{"compound": "TaC", "space_group": "F-43m", "method": "DFT (r2SCAN)", "density of states within about 0.2 eV of the Fermi energy [states/eV per atom]": 0.317, "average vF [10⁵ m/s]": 7.664}
{"compound": "orthorhombic zinc germanium nitride", "system": "+2.4% equibiaxial strain in (010)", "method": "SevenNet-0 (machine-learned potential)", "volume [A^3/atom]": 12, "experiment": "unstrained ZnGeN2 (Pna21): volume 11.40 Å³/atom (diffraction)"}
{"compound": "6R-CaGe2", "space_group": "R-3m", "method": "DFT-PBE", "volume [A^3/atom]": 24}
{"compound": "MoSSe", "space_group": "P-6m2", "system": "-2.25% equibiaxial strain in (0001)", "method": "PBE+D3(BJ)", "electron effective mass m* [m₀]": 0.47}
{"compound": "V3Na2S6Te", "space_group": "P-62m", "method": "vdW-DF-cx", "volume [A^3/atom]": 19}
{"compound": "AlGaSc2O6", "space_group": "Cm", "system": "-0.75% uniaxial strain parallel to [100]", "method": "optB88-vdW", "electron effective mass m* [m₀]": 0.60}
{"compound": "InGaAlSb3", "space_group": "Cm", "system": "started as Cm (form 2)", "method": "RPBE", "remark": "doubtful: it includes the strain energy of another functional's geometry", "ΔHf [eV atom⁻¹]": -0.2}
{"compound": "AgRhPtBi", "space_group": "F-43m", "method": "MACE-MPA-0 (machine-learned potential)", "remark": "without LO-TO splitting", "top zone-centre optical mode [cm⁻¹]": 131}
{"compound": "LaZn", "space_group": "Pm-3m", "method": "DFT-PBE", "density of states within about 0.2 eV of the Fermi energy [states/eV per atom]": 1.005, "average vF [10⁵ m/s]": 4.409, "Voigt–Reuss–Hill shear modulus [GPa]": 26.64, "VRH-averaged elastic modulus E [GPa]": 67.40, "elastic constant C11 [GPa]": 67.32, "elastic constant C12 [GPa]": 38.03}
{"compound": "spinel sodium molybdate", "system": "+0.75% equibiaxial strain in (111)", "method": "DFT-PBE", "volume [A^3/atom]": 14, "experiment": "unstrained Na2MoO4 (Fd-3m): volume 13.50 Å³/atom (298 K, diffraction)"}
{"compound": "STO (SrTiO3)", "space_group": "Amm2", "method": "DFT-PBE", "cell length a [angstrom]": 3.932, "b-axis length [angstrom]": 5.592, "c lattice constant [angstrom]": 5.610, "D_calc [g/cc]": 4.940, "average nearest-neighbor distance ⟨dNN⟩ [angstrom]": 2.065, "experiment": "SrTiO3 (Pm-3m): density 5.13 g/cm³ (specific gravity)"}
{"compound": "Hg2SnCdTe4", "space_group": "Pmmm", "method": "PET-MAD-S 1.6 (machine-learned potential)", "B0 [GPa]": 48}
{"compound": "Ti4SeS7", "system": "sheet", "method": "DFT-PBEsol", "work function Φ [eV]": 5.7}
{"compound": "Ti4CN3", "space_group": "Pmmm", "method": "DFT-PBEsol", "cell length a [angstrom]": 2.987, "b-axis length [angstrom]": 4.223, "c lattice constant [angstrom]": 11.96, "D_calc [g/cc]": 5.404, "average nearest-neighbor distance ⟨dNN⟩ [angstrom]": 2.104, "minimum distance from C to its nearest neighbors [angstrom]": 2.097}
{"compound": "SnPbAg2Te4", "space_group": "I-4", "system": "+0.8% equibiaxial strain in (001)", "method": "DFT-PBEsol", "volume [A^3/atom]": 36}
{"compound": "SnSi5C6", "space_group": "Pm", "system": "+1.5% equibiaxial strain in (001), other strain components zero", "method": "GFN1-xTB (tight binding)", "directionally averaged hole effective mass (harmonic mean) [m₀]": 0.888, "strain energy [meV per atom]": 7.948, "mean in-plane stress (negative in compression) [GPa]": 7.102}
{"compound": "Zn4S3Te", "space_group": "P3m1", "method": "MACE-MPA-0 (machine-learned potential)", "ΔHf [eV atom⁻¹]": -0.7}
{"compound": "WNbS4", "system": "two-dimensional structure", "method": "PET-OMat-S (machine-learned potential)", "lowest optical-branch frequency at the BZ center (negative for an imaginary mode) [cm⁻¹]": 128.6}
{"compound": "Au5Cu3", "space_group": "I4/mmm", "system": "-1.6% uniaxial strain parallel to [110]", "method": "DFT-PBEsol", "cell length a [angstrom]": 5.586, "c lattice constant [angstrom]": 7.700, "D_calc [g/cc]": 16.25, "average nearest-neighbor distance ⟨dNN⟩ [angstrom]": 2.744, "minimum distance from Cu to its nearest neighbors [angstrom]": 2.744, "maximum distance from Cu to its first-shell neighbors [angstrom]": 2.793}
{"compound": "MoTiS2Te2", "space_group": "P-6m2", "system": "+0.75% equibiaxial strain in (0001)", "method": "PBE+D3(BJ)", "εzz (z normal to the (0001) plane) [%]": -0.452}
{"compound": "brownmillerite barium indate", "system": "+2% uniaxial strain parallel to [100]", "method": "WC", "electron effective mass m* [m₀]": 0.24}
{"compound": "Ga3P2As", "space_group": "P3m1", "system": "at a pressure of 2 GPa", "method": "DFT-PBEsol", "relative volume change [%]": -2.347}
{"compound": "SnPtHf", "space_group": "F-43m", "system": "lattice fixed to that of TiPtSn", "method": "GW (G₀W₀@PBE)", "computed Eg [eV]": 1.3}
{"compound": "Li6O2ClI", "space_group": "P4/mmm", "method": "DFT-PBE", "ΔHf [eV atom⁻¹]": -1.7}